## tetragonal divanadium nitride (space group P4₂/mnm)
PBEsol results
electronic density of states near the Fermi level (within about 0.2 eV): 0.863 states/eV per atom

## orthorhombic AlGaTl₃Sb₅ (space group Imm2), -1.6% (010) biaxial strain
r²SCAN results
electronic density of states near the Fermi level (within about 0.2 eV): 0.037 states/eV per atom
strain energy per atom: 4.510 meV per atom
mean biaxial stress (tension positive): -1.342 GPa

## monoclinic PtRh₆Mg (space group C2/m)
LDA (VWN) results
remark: doubtful: the average over energy may be far from the value at the Fermi level itself, and can even change the other way
electronic density of states near the Fermi level (within about 0.2 eV): 1.194 states/eV per atom

## TiW2Cu (space group P4mm)
r²SCAN results
electronic density of states near the Fermi level (within about 0.2 eV): 0.928 states/eV per atom
mean Fermi velocity ⟨v_F⟩: 2.328 10⁵ m/s

## cubic CuPt₄Ti (space group F4̄3m)
r²SCAN results
electronic density of states near the Fermi level (within about 0.2 eV): 0.524 states/eV per atom

## VPd3 (space group Pm-3m), +1% biaxial strain in the (001) plane, other dimensions held
AM05 results
electronic density of states near the Fermi level (within about 0.2 eV): 1.187 states/eV per atom
spin polarisation in the vicinity of the Fermi level: 88.89 %
highest spin moment of any atom: 1.303 μ_B
strain energy per atom: 3.832 meV per atom
mean biaxial stress (tension positive): 4.407 GPa

## orthorhombic PtRh₅ (space group Cmmm)
AM05 results
electronic density of states near the Fermi level (within about 0.2 eV): 1.456 states/eV per atom

## monoclinic AlMo₄Ti (space group C2/m), uniaxially strained by +1.5% along [001]
BEEF-vdW results
electronic density of states near the Fermi level (within about 0.2 eV): 0.841 states/eV per atom

## tetragonal Li₈Pd (space group I4/mmm)
PBEsol results
electronic density of states near the Fermi level (within about 0.2 eV): 0.396 states/eV per atom

## D03 triiron silicide
r2SCAN+SOC results
electronic density of states near the Fermi level (within about 0.2 eV): 0.732 states/eV per atom
highest spin moment of any atom: 2.605 μ_B
maximum absolute local orbital moment: 0.049 μ_B
experimental value: ordered moment 2.2 μB (for Fe)

## Hf3Zr3CoBi2 (space group P-62m), +1% biaxial strain in the (0001) plane, other dimensions held
r²SCAN results
electronic density of states near the Fermi level (within about 0.2 eV): 0.657 states/eV per atom
strain energy per atom: 3.649 meV per atom
mean biaxial stress (tension positive): 2.716 GPa

## tetragonal RuBaPF (space group P4/nmm), +2% strain along the [100] axis, no transverse cell relaxation
MS-PBEl results
electronic density of states near the Fermi level (within about 0.2 eV): 0.288 states/eV per atom

## orthorhombic Ga₄Mn₃ (space group Immm)
PBEsol results
electronic density of states near the Fermi level (within about 0.2 eV): 0.682 states/eV per atom
spin polarisation in the vicinity of the Fermi level: -25.96 %
highest spin moment of any atom: 2.832 μ_B

## tetragonal IrNb₄Ti₅ (space group P4/mmm), with the lattice vectors of Ti₅Mo₄Ir
r2SCAN-L results
electronic density of states near the Fermi level (within about 0.2 eV): 1.430 states/eV per atom

## hexagonal AlZn₄Pt₂Si (space group P6̄m2)
WC results
electronic density of states near the Fermi level (within about 0.2 eV): 0.161 states/eV per atom

## tetragonal Ag₂BaGeSe₄ (space group I4̄2m)
LDA results
electronic density of states near the Fermi level (within about 0.2 eV): 0.018 states/eV per atom

## rhombohedral ordered Mg₀.₅Zn₀.₅In (space group R3̄m), with the lattice vectors of AgZnIn₂
v2-sregTM results
remark: doubtful: the k-mesh, or the interpolation on it, may be too coarse
electronic density of states near the Fermi level (within about 0.2 eV): 0.307 states/eV per atom

## Fe3Ge (space group Fm-3m), +2% biaxial strain in the (110) plane, other dimensions held
PBEsol results
electronic density of states near the Fermi level (within about 0.2 eV): 0.818 states/eV per atom
mean Fermi velocity ⟨v_F⟩: 2.846 10⁵ m/s
spin polarisation in the vicinity of the Fermi level: -21.33 %
highest spin moment of any atom: 2.545 μ_B
mean biaxial stress (tension positive): 8.884 GPa
experimental value: unstrained Fe3Ge (Pm-3m): ordered moment 2.2 μB (for Fe, magnetization and Mossbauer spectroscopy)

## tetragonal Co₄TiGe₃ (space group I4/mmm), +2.4% (001) biaxial strain
PBEsol results
electronic density of states near the Fermi level (within about 0.2 eV): 0.858 states/eV per atom
spin polarisation in the vicinity of the Fermi level: -41.08 %
highest spin moment of any atom: 0.683 μ_B
strain energy per atom: 9.414 meV per atom
mean biaxial stress (tension positive): 5.490 GPa

## tetragonal Hg₄Au (space group I4/m)
HSE06 results
electronic density of states near the Fermi level (within about 0.2 eV): 0.263 states/eV per atom

## rhombohedral CdSnSeTe (space group R3m)
r2SCAN+rVV10 results
electronic density of states near the Fermi level (within about 0.2 eV): 0.089 states/eV per atom

## Au2Bi3 (space group P63/mmc)
mBEEF results
electronic density of states near the Fermi level (within about 0.2 eV): 0.443 states/eV per atom

## tetragonal BiAuOSe (space group P4/nmm)
LDA results
electronic density of states near the Fermi level (within about 0.2 eV): 0.131 states/eV per atom

## hexagonal MnZr₃Sc₃Sb₂ (space group P6̄2m)
r²SCAN results
electronic density of states near the Fermi level (within about 0.2 eV): 0.864 states/eV per atom
spin polarisation in the vicinity of the Fermi level: 31.31 %
highest spin moment of any atom: 2.300 μ_B

## tetragonal PtCeSi (space group I4₁md), at 4.5 GPa
HSE06 results
electronic density of states near the Fermi level (within about 0.2 eV): 0.763 states/eV per atom

## SrAu2Ga2 (space group Fddd)
r²SCAN results
electronic density of states near the Fermi level (within about 0.2 eV): 0.452 states/eV per atom

## orthorhombic Al₂CuAg₃ (space group Amm2), with the lattice vectors of Ag₃CuIn₂
AM05 results
electronic density of states near the Fermi level (within about 0.2 eV): 0.281 states/eV per atom

## MoPtGa (space group Cmmm), +2% uniaxial strain along [100], other dimensions held
r²SCAN results
electronic density of states near the Fermi level (within about 0.2 eV): 0.571 states/eV per atom
strain energy per atom: 5.042 meV per atom
σ_uniaxial (tensile > 0): 4.945 GPa

## tetragonal Ru₆AgPt (space group P4/mmm), with the lattice vectors of PtAgCu₆
BEEF-vdW results
electronic density of states near the Fermi level (within about 0.2 eV): 1.265 states/eV per atom

## B20 chromium monogermanide (space group P2₁3), uniaxially strained by -1.5% along [111]
PBEsol results
electronic density of states near the Fermi level (within about 0.2 eV): 0.979 states/eV per atom
spin polarisation in the vicinity of the Fermi level: 26.76 %
highest spin moment of any atom: 0.729 μ_B
strain energy per atom: 2.395 meV per atom
σ_uniaxial (tensile > 0): -3.939 GPa

## orthorhombic BiPtSe (space group Pmn2₁)
r²SCAN results
electronic density of states near the Fermi level (within about 0.2 eV): 0.526 states/eV per atom

## trigonal CuNiRh₄ (space group P3m1), uniaxially strained by -0.8% along [0001]
SCAN+rVV10 results
electronic density of states near the Fermi level (within about 0.2 eV): 1.181 states/eV per atom
spin polarisation in the vicinity of the Fermi level: -3.69 %
highest spin moment of any atom: 1.004 μ_B